## CsGdCdSe3 (space group Cmcm, orthorhombic), structure relaxed with r2SCAN+rVV10
HISS results
calculated bandgap: 3.5 eV
expt.: band gap = 2.54 eV (single crystal, (001) face)

## PbO-type iron telluride
rVV10 results
average volume per atom: 23 Å³/atom
expt.: FeTe (P63/mmc): volume = 17.67 Å³/atom (diffraction)